Simulation summary

cubic HfAuGa [No. 216] by DFT (PBEsol) → volume 19.8 A^3/atom
monoclinic NaBaBO3 [No. 12] by r2SCAN+D3(BJ) → volume 13.3 A^3/atom; vs expt.: volume = 13.52 Å³/atom (296 K, diffraction)